Computed values

crystal & space group & case & theory & remark & calculated band gap [eV] & experiment \\
\hline
Li2ZrTeO6 & R3 & under biaxial strain of -1.6% in the (0001) plane & PBE & - & 2.90 & unstrained Li2ZrTeO6 (R3): band gap 4.06 eV \\
HfSSe & P3m1 & - & LDA & - & 0.29 & - \\
W2CuPt & Pmm2 & in the W2IrPt lattice & WC & - & 0.00 & - \\
P-AuBr & - & - & PBE+D3(BJ) & - & 1.52 & - \\
GaAl2P2As & Imm2 & under +3% shear between [001] and [100] & PBEsol & - & 1.22 & - \\
InAlN2 & Cm & - & LAK & - & 1.87 & Al0.5In0.5N (alloy, wurtzite, P63mc): optical gap 2.56 eV (film, sputtered on sapphire, degenerate n-type 10^20-10^21 cm-3, Burstein-Moss shifted) \\
Sn2SSe & P4/mmm & in the Pb2SSe lattice & revTPSS & - & 0.00 & - \\
TiCl4 & P2/c & - & LDA & - & 2.22 & - \\
ScInO3 & R32 & - & optB86b-vdW & - & 2.98 & - \\
MoN2 & P6_3/mmc & - & PBE & - & 1.11 & - \\
W2TiMoSe8 & Pmm2 & -1% biaxial strain in the (010) plane & r²SCAN+D3(BJ) & - & 0.00 & - \\
Li4Mg2SiSn & Cmm2 & - & r²SCAN & doubtful: the gap is so narrow that the bands may be crossed or inverted & 0.12 & - \\
PtSnS2Se2 & P3m1 & - & B3LYP & - & 1.14 & - \\
Sn2Pb4C3Ge3 & P3m1 & - & SCAN & - & 0.00 & - \\
Be3Zn3SSe5 & P3m1 & - & HSE06 & - & 3.27 & - \\
Pd3TeSe5 & P3m1 & - & r²SCAN+rVV10 & - & 0.00 & - \\
SnGeS2 & Pmn2_1 & under +1.5% shear between [001] and [010] & HSE06@PBE & - & 1.23 & - \\
NbPtS2Se2 & - & sheet & PBE & - & 0.00 & - \\
hexagonal Mg2Ni & - & under biaxial strain of +1.2% in the (10-10) plane & PBEsol & - & 0.00 & - \\
KFe2As2 & I4/mmm & - & rev-vdW-DF2 & - & 0.00 & band gap 0 eV (a metal, no gap) \\
Ag4CuNiSn2 & Pmm2 & - & PBE & - & 0.00 & - \\
MgCd4Se5 & I-4m2 & +1% [110] uniaxial strain & PBEsol & - & 0.79 & - \\
SbAlAs2 & P3m1 & - & PBE & - & 0.00 & - \\
L12 TiZn3 & Pm-3m & - & rev-vdW-DF2 & - & 0.00 & - \\